Simulation summary

| crystal | space group | case | method | remark | result | experiment |
|---|---|---|---|---|---|---|
| VHf₃O₈ | P-4m2 | - | PBEsol | - | net spin moment 0.08 Bohr magnetons per atom | - |
| LaPO₄ | I4₁/a | - | r²SCAN | - | formation energy from the elements -3.30 eV atom⁻¹ | LaPO4 (P21/c): formation enthalpy -1994 kJ/mol (powder, 298 K, oxide melt solution calorimetry) |
| SnAuYS₃ | Cmcm | - | PET-MAD-S 1.6+D3(BJ) (machine-learned potential) | without LO-TO splitting | highest-frequency Γ mode without LO–TO splitting 351 cm^-1 | - |
| AuNiS2 | P2/c | - | r²SCAN | - | K0 103 GPa | - |
| GaBPAs | R3m | (0001)-plane biaxial strain: -1.2% | PBEsol | - | wavenumber of the lowest-lying optical phonon at the Brillouin zone centre (negative if imaginary) 96.90 cm^-1 | - |
| CuPb₂O₂ClBr | I4mm | - | PBEsol | - | volume per atom 18.7 Å³/atom | - |
| Al₄NiPt₂Ru | Cmmm | - | LDA | doubtful: it includes the strain energy of another functional's geometry | formation energy from the elements -0.86 eV atom⁻¹ | - |
| Cu₂BaO₂ | I4₁/amd | (001)-plane biaxial strain: +3% | rigid-ion Morse (force field) | doubtful: it relaxed to a cell whose proportions differ from the given one's by over 8% | volume per atom 16.7 Å³/atom | unstrained Cu2BaO2 (I41/amd): volume 16.48 Å³/atom (diffraction) |
| C₂CuN₂Se₂ | C2/m | - | rVV10 | - | net spin moment 0.06 Bohr magnetons per atom | - |
| CBr3F | Pnma | - | HSE06+D3(BJ) | doubtful: it includes the strain energy of another functional's geometry | formation energy from the elements -0.48 eV atom⁻¹ | - |
| LaP₂ | Fm-3m | - | r²SCAN | doubtful: the cell is unstable against strain in DFT | C11 -27.72 GPa; C12 98.77 GPa; C44 20.39 GPa | - |
| Cd₃Hg₂Te₅ | R3m | (11-20)-plane biaxial strain: -1% | r²SCAN | - | calculated bandgap energy 0.27 eV | - |
| Cr₃Ge₅Se₂Te₆ | Cm | - | HSE06 | - | largest atomic spin magnetic moment 3.882 Bohr magnetons | - |
| Pd₂BaAsSb | I4/mmm | - | PET-OMAD-S (machine-learned potential) | without LO-TO splitting | highest-frequency Γ mode without LO–TO splitting 201 cm^-1 | - |
| Bi₂Sc₂Cs₂S | I4/mmm | - | rVV10 | - | calculated bandgap energy 0.00 eV | - |
| XeC₂O₄F₂ | C2/m | - | rVV10 | doubtful | hole effective mass mh* harmonically averaged over directions 4.947 m0 | - |
| Ti₂PbGeO₆ | Fm-3m | at 8 gigapascals | SG4 | - | volume per atom 11.2 Å³/atom | - |
| SnPb₃Se₃Te | Amm2 | (001)-plane biaxial strain: -1% | LDA | - | volume per atom 27.7 Å³/atom | - |
| Sn₃CoBa | I4mm | +3.6% [110]/[001] shear strain | PBEsol | - | calculated bandgap energy 0.00 eV | - |
| GaZnAu₄Ce | P4₂/mmc | - | PBEsol | - | volume per atom 18.4 Å³/atom | - |
| Pt₄ZrHfTi₂La₂ | C222 | keeping the La₂Sc₂HfZrPt₄ lattice | r²SCAN | - | calculated bandgap energy 0.00 eV | - |
| Re₂Ta₂S₅Te₃ | P3m1 | - | rev-vdW-DF2 | - | volume per atom 20.5 Å³/atom | - |
| ZnIn₄S₃ | P2/c | - | PBEsol | - | density of states within about 0.4 eV of the Fermi energy 0.293 states/eV per atom | - |
| Au₄In₂SbAs | I4/mmm | - | PET-OMat-S (machine-learned potential) | - | K0 68 GPa | - |
| Pd₃Co₃FeMn | P4mm | - | optB88-vdW | - | density of states within about 0.2 eV of the Fermi energy 0.981 states/eV per atom; near-EF spin polarization -35.53 %; largest atomic spin magnetic moment 3.203 Bohr magnetons | - |
| HfCrF₆ | I4/mmm | - | PBEsol | without LO-TO splitting | highest-frequency Γ mode without LO–TO splitting 660 cm^-1 | - |
| Cd₂Pd₂Ba₃ | Immm | - | PBEsol | - | density of states within about 0.2 eV of the Fermi energy 0.533 states/eV per atom | - |
| CrS₂ | I-42d | - | LDA | - | density of states within about 0.2 eV of the Fermi energy 0.554 states/eV per atom; near-EF spin polarization 52.36 %; largest atomic spin magnetic moment 1.848 Bohr magnetons | - |
| Zr₂HfCu₂S₈ | C2/m | - | PBEsol+SOC | - | calculated bandgap energy 0.00 eV | - |
| Co₂VTa₃ | Fmm2 | +1.5% strain along the [001] axis, no transverse cell relaxation | optPBE-vdW | - | calculated bandgap energy 0.00 eV | - |
| Cd₆Cs₃Rb₃AsP₅ | P31m | - | HSE06 | - | calculated bandgap energy 0.86 eV | - |
| C₂H₉N₄O₄P | Cc | - | PBEsol+D3 | doubtful | CBM effective mass 3.14 m0 | - |